Calculated properties

Crystal	Symmetry	System	Method	Remark	Result	experimental value
CaSiGeO₅	C2/c	-	AM05	-	formation energy referenced to the C2/c phases of CaGe₂O₅ and CaSi₂O₅ -36.84 meV atom⁻¹	-
AlCd₃B₈	P6/mmm	-	PET-OMAD-S (machine-learned potential)	-	softest optical mode frequency at q = 0 (negative if unstable) -113.9 cm-1	-
MnNiRhTa	I-4m2	-	GGA-PBEsol	-	V/N 13.2 A^3/atom	-
InCuSe₂	P-4m2	-3% biaxial strain parallel to (001)	PET-OMAD-S+D3(BJ) (machine-learned potential)	-	energy relative to the unstrained structure 7.393 meV atom⁻¹; direction-averaged in-plane stress σ_ip (positive for tension) -1.737 GPa	-
Cu2InAlTeSe3	P1	-	GGA-PBEsol	-	softest optical mode frequency at q = 0 (negative if unstable) 56.15 cm-1	-
A15 SnV₃	-	uniaxial strain ε = -1.5% along [110]	HSE	-	theoretical band gap 0.00 eV	unstrained SnV3 (Pm-3n): band gap = 0 eV (a metal, no gap)
TiSi₄TaC₆	P3m1	+1.2% biaxial strain parallel to (10-10)	N12	-	V/N 11.2 A^3/atom	-
Mo₂MgO₄	Fd-3m	at 12 GPa	HSE	-	density of electronic states g(E) within roughly 0.4 eV on either side of the Fermi level 0.311 states/eV per atom	-
Mg₂STe	R-3m	-	GGA-PBEsol	-	V/N 21.4 A^3/atom	-
InTlCa₂Br₅Cl	P1	-	GW (G0W0 from PBEsol)	-	theoretical direct gap E_g,dir 5.276 eV	-
Sn₇Se₂Te₅	C2/m	+4.5% shear, axes [100] and [010]	GGA-PBEsol	-	softest optical mode frequency at q = 0 (negative if unstable) -36.11 cm-1	-
antifluorite Mg₂Ge	Fm-3m	-	PET-OMAD-S (machine-learned potential)	-	G_H 35.31 GPa; isotropic Young's modulus in the Voigt–Reuss–Hill (VRH) scheme 85.25 GPa; C11 95.55 GPa; C12 25.05 GPa; C44 35.34 GPa; Poisson's ratio (Hill) 0.207	shear modulus = 46.9 GPa (single crystal, isotropic average of measured single-crystal elastic constants), C11 = 117.9 GPa, C12 = 23 GPa (single crystal, 298 K, adiabatic), C44 = 47 GPa (single crystal, 298 K, adiabatic)
GeO₂	Ima2	+2% axial strain along [100] at fixed cross-section	PET-OMat-S (machine-learned potential)	-	energy relative to the unstrained structure 2.484 meV atom⁻¹; σ (uniaxial, tension positive) 2.048 GPa	-
AuAg₂Pd₆Mg₃	C2/m	-	PET-OMAD-S (machine-learned potential)	-	K_0 131 GPa	-
PbGa₂Br₆	R3	-4.5% biaxial strain parallel to (0001)	HSE06+D3	without LO-TO splitting	highest phonon wavenumber at q = 0 (without LO–TO splitting) 313 cm-1	-
GaCu₂Mg	P4/mmm	+1.2% shear, axes [100] and [001]	r2SCAN+D3(BJ)	-	density of electronic states g(E) within roughly 0.2 eV on either side of the Fermi level 0.235 states/eV per atom; average v_F 11.31 10⁵ m/s; energy relative to the unstrained structure 0.454 meV atom⁻¹; τ_shear 0.896 GPa	-
PbMn₄Nb	F-43m	-	MS-B86bl	-	density of electronic states g(E) within roughly 0.2 eV on either side of the Fermi level 1.184 states/eV per atom; spin polarization P close to the Fermi level 21.95 %; largest local spin magnetic moment μ_spin 1.691 Bohr magnetons	-
Si₅C	P3m1	at 4 GPa	GFN1-xTB (tight binding)	without LO-TO splitting	highest phonon wavenumber at q = 0 (without LO–TO splitting) 660 cm-1	-
BaMgAl2Ga	F222	-	GGA-PBEsol	doubtful: it relaxed to a cell whose proportions differ from the given one's by over 8%	V/N 24.0 A^3/atom	-
GaPOS₃	P1	uniaxial strain ε = -2.4% along [001]	r2SCAN+rVV10	-	V/N 20.1 A^3/atom	-
CaMoSe4	I41/a	-	GGA-PBEsol	-	ρ 4.708 g/cc; mean nearest-neighbour distance 2.439 Å; unit-cell parameter a 6.368 Å; c-axis lattice parameter 15.72 Å; average Se-site bond length (first coordination sphere) 2.321 Å	-
Au2CaGeSe2Te2	C2	-	HISS+SOC	doubtful: the cells may differ in a second way, such as a distortion that only some of them made, so their differences needn't come from the stated change	theoretical direct gap E_g,dir 2.248 eV	-
Na₂CsRbSeS	Imm2	-	GGA-PBEsol	without LO-TO splitting	highest phonon wavenumber at q = 0 (without LO–TO splitting) 216 cm-1	-
Pt₃SrP	P4mm	-	HSE	-	softest optical mode frequency at q = 0 (negative if unstable) 79.60 cm-1	-
ScPtGa	P-6m2	-	GGA-PBEsol	-	formation energy from the elements -1.00 eV per atom	-
Sn₃FeTi₂	Cmmm	-	SevenNet-0 (machine-learned potential)	not the ground state	V/N 20.9 A^3/atom	-
anatase (TiO₂)	-	-	Buckingham (force field)	-	V/N 11.3 A^3/atom	volume = 11.36 Å³/atom (diffraction)
3R-MoSe₂	-	-3% axial strain along [11-20] at fixed cross-section	r2SCAN+D3(BJ)	-	energy relative to the unstrained structure 11.71 meV atom⁻¹; σ (uniaxial, tension positive) -6.341 GPa	-
PtTe	R-3m	-0.8% biaxial strain parallel to (0001)	HSE06+D3(BJ)	-	softest optical mode frequency at q = 0 (negative if unstable) 100.3 cm-1	-
PtCrZr₂	Cmmm	-	HSE	doubtful	V/N 18.7 A^3/atom	-
MnV₂Ta	Immm	-	HISS	-	theoretical band gap 0.00 eV	-
Ga₂InAgLa	Imm2	-	r²SCAN	-	density of electronic states g(E) within roughly 0.2 eV on either side of the Fermi level 0.240 states/eV per atom; orientationally averaged unscreened plasma frequency 3.652 eV; ρ × λ (directional average) 29.03 10⁻¹⁶ Ω m²	-